With PET-OMat-S (machine-learned potential), we obtain for In4Cu4AgPt3 [P3m1] a cell volume per atom of 16.5 Å^3/atom.

With MACE-MPA-0 (machine-learned potential), we obtain for NiIr3 [R-3m] a K0 of 343 GPa.

With DFT-PBEsol, we obtain for MnLaNP [P4/nmm] (+1.5% biaxial strain in the (001) plane) a magnetic moment per atom of 0.29 μB per atom.

With DFT (LDA), we obtain for Tl3Pu [Pm-3m] a Debye temperature derived from elastic moduli of 168.7 K.

With GAM, we obtain for Ni3Fe [Pmmn] (-2% biaxial strain in the (001) plane) a magnetic moment per atom of 1.19 μB per atom. Experimentally, unstrained Ni3Fe (Pm-3m) has a saturation moment per atom of 1.183 μB (magnetic induction).

Calculations on MnNiS2O8 [P-3m1] with DFT-HSE06 yield a K0 of 99 GPa.

With DFT-HSE06, we obtain for AlBaAsPO8 [P3m1] a cell volume per atom of 14.3 Å^3/atom.

Calculations on Tl3AuTi4 [P4/mmm] with DFT-r2SCAN yield a calculated density of 10.99 g/cm^3, an average nearest-neighbor distance ⟨dNN⟩ of 2.945 Å, a lattice parameter along the a axis of 3.034 Å, a unit cell dimension c of 16.43 Å and a mean bond length between the Tl site and its 12 nearest neighbours of 3.024 Å.

With TPSS, we obtain for Al3B5P5As3 [P3m1] (remark: doubtful: it includes the strain energy of another functional's geometry) an E_f of -0.11 eV per atom.

With DFT-r2SCAN, we obtain for ordered MgIn0.75Ga0.25 [P4/mmm] a calculated Eg of 0.00 eV.

With TASK, we obtain for Ac2SiBr2 [P-3m1] (remark: doubtful) a hole effective mass (harmonic mean over directions) of 0.866 mₑ.

Calculations on ordered Sr0.5Ca0.5B2C2 [P4/mcc] with DFT-HSE06 yield an E_f of -0.34 eV per atom.

Calculations on Ti3PbO7 [P2_1/m] (-3% uniaxial strain along [010]) with DFT-PBEsol yield a cell volume per atom of 12.0 Å^3/atom.

Calculations on PdCo7 [P-6m2] with DFT-PBEsol yield a magnetic moment per atom of 1.46 μB per atom.

With DFT-HSE06, we obtain for HgPbTe2 [P4/mmm] a calculated Eg of 0.00 eV.

Calculations on Cu2CoMo [P4/mmm] with MACE-MPA-0 (machine-learned potential) yield a min. optical phonon freq. at Γ (imag. as negative) of 71.40 cm^-1.

Calculations on Al2CuNi [Imm2] (+1% biaxial strain in the (001) plane) with DFT-PBEsol yield a near-Fermi-level density of states (DOS, window half-width ≈ 0.2 eV) of 0.386 states/eV per atom, an average Fermi velocity of 6.657 10⁵ m/s, a ΔE vs. the undeformed cell of 1.930 meV per atom and an average in-plane stress (σxx + σyy)/2 (tensile > 0) of 2.477 GPa.

With vdW-DF-cx, we obtain for tetragonal IrTi (-1.6% uniaxial strain along [001]) (remark: doubtful) a ΔE vs. the undeformed cell of 2.938 meV per atom.

With DFT-r2SCAN, we obtain for Sc2GeSe4 [P1] (P1 order with 50% unlike pairs) an E_f of -1.41 eV per atom.

Calculations on Ni4PtCoFe6 [Amm2] with EAM (force field) yield a K0 of 147 GPa.

With N12-SX, we obtain for Ga4NPAs2 [P-4m2] a calculated lowest direct band-gap energy E_dir of 0.903 eV and a median photon energy hν for optical transitions of 5.271 eV.

With WC, we obtain for GaCo2Fe [Fm-3m] a near-Fermi-level density of states (DOS, window half-width ≈ 0.2 eV) of 0.269 states/eV per atom, an average Fermi velocity of 6.229 10⁵ m/s, a spin polarization near the Fermi level of 60.41 % and a largest atomic spin magnetic moment of 2.783 μB.

With HSE06+D3, we obtain for α-KrF2 [I4/mmm] (at 0.5 GPa) a cell volume per atom of 19.1 Å^3/atom.

Calculations on ordered YSc0.5Al0.5N2 [Cmmm] with DFT-r2SCAN (remark: without LO-TO splitting) yield an ω_max(Γ) of 680 cm^-1.

With DFT-PBEsol, we obtain for Mn2Co5Pt [P4mm] (+3% biaxial strain in the (110) plane) a near-Fermi-level density of states (DOS, window half-width ≈ 0.2 eV) of 1.010 states/eV per atom, a spin polarization near the Fermi level of -28.34 %, a largest atomic spin magnetic moment of 3.349 μB, a ΔE vs. the undeformed cell of 19.29 meV per atom and an average in-plane stress (σxx + σyy)/2 (tensile > 0) of 8.430 GPa.

With r2SCAN+D3(BJ), we obtain for C10Br8 [P21/c] a calculated density of 3.280 g/cm^3, an average nearest-neighbor distance ⟨dNN⟩ of 1.611 Å, a lattice parameter along the a axis of 10.04 Å, a lattice constant b of 9.648 Å, a unit cell dimension c of 8.273 Å and a β angle of the conventional unit cell of 106.3 °.

Calculations on Al6Cu [C2/m] (at 10 GPa) with SCAN+rVV10 yield a cell volume per atom of 13.9 Å^3/atom.

With MACE-MPA-0+D3(BJ) (machine-learned potential), we obtain for monosilane (SiH4) [I-43m] (-1.6% biaxial strain in the (111) plane) a cell volume per atom of 12.1 Å^3/atom.

Calculations on Bi2In [P6/mmm] (+0.8% uniaxial strain along [1-100]) with PET-OMAD-S (machine-learned potential) yield a ΔE vs. the undeformed cell of 0.052 meV per atom and a uniaxial stress (tension positive) of 0.078 GPa.

Calculations on Ge3Sn3Se4Te2 [C2/m] with DFT-r2SCAN yield an E_f of -0.15 eV per atom.

Calculations on C16H16N2Te4 [P-1] with r2SCAN+D3(BJ)+SOC (remark: doubtful) yield an electron effective mass m* of 3.04 mₑ.

Calculations on Pt2Rh3Ir2 [C2/m] with r2SCAN+rVV10 yield a near-Fermi-level density of states (DOS, window half-width ≈ 0.2 eV) of 1.293 states/eV per atom.